First-principles data

At the r²SCAN level, Y4Ti4Ga3Ge [I4mm] (keeping the Y4Ti4Si3Ge lattice) shows a D(E) averaged from about 0.4 eV below to about 0.4 eV above EF of 1.053 states/eV per atom.
At the r2SCAN+D3(BJ)-ATM level, BeCdO2 [I-42d] (at a pressure of 12 GPa) shows a lowest zone-centre optic mode frequency (negative when imaginary) of 127.8 cm-1, a relative permittivity εr (electronic contribution, averaged over directions) of 4.207, a polarization-averaged long-wavelength refractive index of 2.051 and a refractive index difference ne − no of -0.002.
According to r2SCAN+D3(BJ), Td-tungsten(IV) selenide has a calculated VBM–CBM gap of 0.00 eV. In the lab, WSe2 (2H, P63/mmc) shows a band gap of 1.2 eV (bulk, indirect).
At the TPSS level, Zr8CN [Fm-3m] (remark: doubtful: it includes the strain energy of another functional's geometry) shows a formation energy per atom of -0.55 eV atom⁻¹.
At the revTPSS level, WMoSn [I4/mmm] (biaxial ε∥ = -1%, (001) plane) shows a calculated VBM–CBM gap of 0.00 eV.
At the PET-OMAD-S (machine-learned potential) level, Al3N2P [I-4m2] shows an average volume per atom of 13.2 Å³/atom.
At the r²SCAN level, Pb2Sn2SeTe3 [R3m] (ε_biax = +1% in the (0001) plane, all other strains zero) (remark: without LO-TO splitting) shows a top zone-centre optical mode of 136 cm-1.
According to PBEsol, CsPbCO3F [P-6m2] (biaxial ε∥ = +1.5%, (0001) plane) (remark: without LO-TO splitting) has a top zone-centre optical mode of 1403 cm-1. In experiments on unstrained CsPbCO3F (P-6m2), the highest zone-centre phonon is 1407 cm⁻¹ (vibrational spectroscopy).
At the PBEsol level, KLiBe2As2 [P-3m1] shows a calculated minimum direct band gap of 1.663 eV.
According to r2SCAN+rVV10, Co2HfGa [P4/mmm] has a calculated VBM–CBM gap of 0.00 eV.
According to GFN1-xTB (tight binding), Zr4SSe7 [P3m1] (remark: doubtful: it relaxed to a cell whose proportions differ from the given one's by over 8%) has an average volume per atom of 24.1 Å³/atom.
At the PET-OMat-S (machine-learned potential) level, ScZrN [P-6m2] shows a lowest zone-centre optic mode frequency (negative when imaginary) of 44.74 cm-1.
At the PBEsol+SOC level, AcCuF6 [C2/m] shows a net magnetic moment μ of 0.00 μB/atom.
According to r²SCAN, HfZrRu2Bi2 [P-4m2] (keeping the HfZrRu2Sb2 lattice) has an average distance from each atom to its closest neighbor of 2.725 Å and an average distance from the Bi site to its 4 nearest neighbors of 2.728 Å.
At the r²SCAN level, TaNbAu10 [C2/m] shows an average bond length from Nb to its 12 closest atoms of 2.910 Å and an average bond length from Ta to its 12 closest atoms of 2.901 Å.
According to r²SCAN, LiTiRhPb [F-43m] (uniaxial [001] strain of +1%) has an average volume per atom of 16.1 Å³/atom.
At the r2SCAN+SOC level, HfTa2W3 [Cmm2] shows a formation energy per atom of 0.07 eV atom⁻¹.
According to r²SCAN, ZrSi5C6 [R3] (keeping the TiSi5C6 lattice) has a calculated VBM–CBM gap of 1.32 eV.
According to HISS, NiGeF6 [R-3] has an average volume per atom of 12.1 Å³/atom.
At the LAK level, KNa2CuO2 [I4/mmm] shows a calculated minimum direct band gap of 2.683 eV.
At the HSE06 level, In2GaAl2As5 [I-4m2] (on the lattice of In2GaAl2P5) shows a calculated minimum direct band gap of 1.820 eV.
At the HSE06 level, ordered Ge0.8Sn0.2Te [Immm] (remark: doubtful: the gap is so narrow that the bands may be inverted) shows an electron effective mass of 0.05 m₀.
At the PBEsol level, Cs4AuCuAs2 [C2/m] (uniaxial [100] strain of +1.5%) (remark: without LO-TO splitting) shows a top zone-centre optical mode of 265 cm-1.
At the rSCAN level, ScAgGa2 [P4/mmm] shows a D(E) averaged from about 0.2 eV below to about 0.2 eV above EF of 0.462 states/eV per atom and a mean Fermi speed of 6.949 10⁵ m/s.